At the mBJ level, a neutral Li interstitial defect (Li(i)) in Sc3Cd2InO8 (Cm) (28-atom supercell) shows a theoretical largest eigenvalue gap in the neighborhood of the Fermi level of 3.094 eV and a theoretical HOMO-LUMO gap of 0.000 eV.
According to CAM-B3LYP, a Be-on-Li substitution (BeLi) in antifluorite Li2O (1 of 32 replaced) (remark: doubtful) has a theoretical largest eigenvalue gap in the neighborhood of the Fermi level of 8.501 eV, a net magnetic moment of the simulation cell (spin only) of 0.000 μB and a maximum atom-resolved spin moment of 0.000 μB. In the lab, undoped Li2O (Fm-3m) shows a band gap of 8.0 eV (single crystal).
At the DFT-LDA level, the neutral Hf self-interstitial (Hf(i)) in La4HfZrO10 (Amm2) (48-atom supercell) shows a theoretical largest eigenvalue gap in the neighborhood of the Fermi level of 2.842 eV and a theoretical HOMO-LUMO gap of 0.289 eV.
At the DSH level, Sb2Se2Te (R3m) shows a theoretical largest eigenvalue gap in the neighborhood of the Fermi level of 0.600 eV and a theoretical HOMO-LUMO gap of 0.600 eV.
According to HSE06 hybrid DFT, a Na-on-Ba substitution (NaBa) in BaZrO3 (I4/mcm) (12.5% Na doping) (remark: doubtful) has a theoretical largest eigenvalue gap in the neighborhood of the Fermi level of 4.772 eV and a theoretical HOMO-LUMO gap of 0.000 eV. In the lab, undoped BaZrO3 (Pm-3m) shows a band gap of 4.93 eV (powder, diffuse reflectance).
According to r2SCAN-L, a Se-on-Te substitution (SeTe) (next to 4 Hg) in MgCd2Hg2Te5 (F222) (1 of 15 replaced) has a theoretical largest eigenvalue gap in the neighborhood of the Fermi level of 0.554 eV and a theoretical HOMO-LUMO gap of 0.554 eV.
According to HSE06 hybrid DFT, a neutral vacant P site (VP) (site 2 of 2) in MgMn2P2O8F2 (P1) (30-atom supercell) (remark: doubtful) has a theoretical largest eigenvalue gap in the neighborhood of the Fermi level of 2.080 eV, a theoretical HOMO-LUMO gap of 2.080 eV, a net magnetic moment of the simulation cell (spin only) of 13 μB and a maximum atom-resolved spin moment of 3.513 μB.
At the DFT (PBEsol) level, CaPbTi2O6 (P4mm) shows a theoretical largest eigenvalue gap in the neighborhood of the Fermi level of 1.957 eV and a theoretical HOMO-LUMO gap of 1.957 eV.
According to HSE06 hybrid DFT, a Rb-on-Cs substitution (RbCs) (site 1 of 2) in Cs3RhF6 (R-3) (1 of 9 replaced) has a theoretical largest eigenvalue gap in the neighborhood of the Fermi level of 4.705 eV and a theoretical HOMO-LUMO gap of 4.705 eV.
According to HSE06 hybrid DFT, a neutral Se vacancy (site 1 of 2) in Pb7SSe4Te2 (C2/m) (42-atom cell) has a theoretical largest eigenvalue gap in the neighborhood of the Fermi level of 0.860 eV and a theoretical HOMO-LUMO gap of 0.860 eV.
At the MS0 level, a Ge-on-Al substitution (GeAl) in AgCuAl2Te4 (I-42m) (1 of 8 replaced) shows a theoretical largest eigenvalue gap in the neighborhood of the Fermi level of 0.213 eV and a theoretical HOMO-LUMO gap of 0.000 eV.
At the DD-PBE0 level, neutral In on the Al site (InAl) (site 1 of 3) in InGaAl3N5 (Imm2) (50-atom supercell) shows a theoretical largest eigenvalue gap in the neighborhood of the Fermi level of 3.443 eV and a theoretical HOMO-LUMO gap of 3.443 eV.
According to LC-ωPBE, a neutral vacant P site (VP) in Al3PAs2 (C2) (48-atom supercell) (remark: doubtful) has a theoretical largest eigenvalue gap in the neighborhood of the Fermi level of 4.931 eV.
At the r2SCAN meta-GGA level, S substituting for Br in EuHBr (P4/nmm) (1 in 8) shows a theoretical largest eigenvalue gap in the neighborhood of the Fermi level of 0.804 eV and a theoretical HOMO-LUMO gap of 0.028 eV.
According to HSE06 hybrid DFT, Sr2B2S5 (P1) has a theoretical largest eigenvalue gap in the neighborhood of the Fermi level of 3.726 eV and a theoretical HOMO-LUMO gap of 3.726 eV.
According to HSEsol, neutral S on the Au site (SAu) in K2AuAsS4 (P21/m) (32-atom supercell) (remark: doubtful) has a theoretical largest eigenvalue gap in the neighborhood of the Fermi level of 1.319 eV.
According to DD-RSH-CAM, LiH2SeI (Pmma) has a theoretical largest eigenvalue gap in the neighborhood of the Fermi level of 5.343 eV and a theoretical HOMO-LUMO gap of 5.343 eV.
At the DD-r2SCANH level, zircon-type LaVO4 shows a theoretical largest eigenvalue gap in the neighborhood of the Fermi level of 5.676 eV and a theoretical HOMO-LUMO gap of 5.676 eV. Experiment gives LaVO4 (monoclinic monazite, P21/c) a band gap of 3.4 eV (powder, 300 K, diffuse reflectance).
According to HSE06 hybrid DFT, a neutral vacant S site (VS) in Cu2HfSSe2 (P-1) (24-atom supercell) has a theoretical largest eigenvalue gap in the neighborhood of the Fermi level of 1.045 eV and a theoretical HOMO-LUMO gap of 1.045 eV.
According to HSEsol, neutral Mo on the Te site (MoTe) (next to 1 Mo and 2 W) in a sheet of W2MoS4Te2 (27-atom supercell) has a theoretical largest eigenvalue gap in the neighborhood of the Fermi level of 1.353 eV, a theoretical HOMO-LUMO gap of 1.353 eV, a net magnetic moment of the simulation cell (spin only) of 2 μB and a maximum atom-resolved spin moment of 1.945 μB.
At the r2SCAN meta-GGA level, a neutral Bi-on-Te antisite (site 3 of 4) in MnBi2Te4 (P-1) (28-atom cell) (remark: not the ground state) shows a theoretical largest eigenvalue gap in the neighborhood of the Fermi level of 0.310 eV and a theoretical HOMO-LUMO gap of 0.000 eV. Measurements on undoped MnBi2Te4 (R-3m) find a band gap of 0.17 eV (single crystal, 30 K, infrared interband onset).
According to HSE06+D3(BJ), a neutral vacant Sn site (VSn) (site 1 of 3) in HfSn3S4Se4 (P3m1) (36-atom supercell) has a theoretical largest eigenvalue gap in the neighborhood of the Fermi level of 1.412 eV and a theoretical HOMO-LUMO gap of 1.412 eV.
At the HSE06 hybrid DFT level, a neutral Zn vacancy (site 6 of 6) in CdHgZn6Te8 (Cm) (32-atom cell) shows a theoretical largest eigenvalue gap in the neighborhood of the Fermi level of 1.525 eV and a theoretical HOMO-LUMO gap of 0.000 eV.
According to r2SCANh, a Pt-on-Si substitution (PtSi) in orthorhombic SiSe2 (Ibam) (1 of 12 replaced) has a theoretical largest eigenvalue gap in the neighborhood of the Fermi level of 1.453 eV and a theoretical HOMO-LUMO gap of 1.453 eV. Experimentally, undoped SiSe2 (phase not stated) has a band gap of 2.4 eV.
At the DFT (PBEsol) level, an Au-on-Be substitution (AuBe) (site 1 of 2) in MgBe2Te3 (Cc) (1 of 12 replaced) (remark: doubtful: the moment doesn't fit the electron count, so bands are partly filled on this k-mesh) shows a theoretical largest eigenvalue gap in the neighborhood of the Fermi level of 1.627 eV and a theoretical HOMO-LUMO gap of 0.000 eV.
According to HSE06 hybrid DFT, a Bi-on-Ge substitution (BiGe) (site 9 of 13) in ordered Ge0.8125Si0.1875 (R3m) (1 of 39 replaced) has a theoretical largest eigenvalue gap in the neighborhood of the Fermi level of 0.715 eV and a theoretical HOMO-LUMO gap of 0.000 eV.
At the HSE06@PBE level, Se substituting for S in zinc-blende CdS (F-43m) (1 in 16) shows a theoretical largest eigenvalue gap in the neighborhood of the Fermi level of 2.053 eV and a theoretical HOMO-LUMO gap of 2.053 eV. When undoped CdS (sphalerite, F-43m) is measured, the band gap is 2.42 eV (298 K).
According to HSE06+D3(BJ), a P-on-Se substitution (PSe) (site 2 of 3) in HfZrSSe3 (P2/m) (1 of 12 replaced) has a theoretical largest eigenvalue gap in the neighborhood of the Fermi level of 0.646 eV and a theoretical HOMO-LUMO gap of 0.000 eV.
At the r2SCAN+rVV10 level, a neutral vacant Mo site (VMo) (next to 5 S and 1 Te) in a sheet of Mo4S5Se2Te (36-atom supercell) (remark: doubtful: the moment doesn't fit the electron count, so bands are partly filled on this k-mesh) shows a theoretical largest eigenvalue gap in the neighborhood of the Fermi level of 0.443 eV and a theoretical HOMO-LUMO gap of 0.000 eV.
According to r2SCAN+rVV10, a neutral O vacancy (site 2 of 2) in Sc2CoSnO6 (R3) (40-atom cell) has a theoretical largest eigenvalue gap in the neighborhood of the Fermi level of 1.061 eV and a theoretical HOMO-LUMO gap of 1.061 eV.
At the DD-RSH-CAM level, a neutral vacant Li site (VLi) in NaLiTa2S4 (P-3m1) (72-atom supercell) shows a theoretical largest eigenvalue gap in the neighborhood of the Fermi level of 0.829 eV and a maximum atom-resolved spin moment of 0.036 μB.
According to DFT (PBEsol), an As-on-S substitution (AsS) (site 2 of 3) in a sheet of WMoS3Se (16.7% As doping) has a theoretical largest eigenvalue gap in the neighborhood of the Fermi level of 1.502 eV and a theoretical HOMO-LUMO gap of 0.000 eV.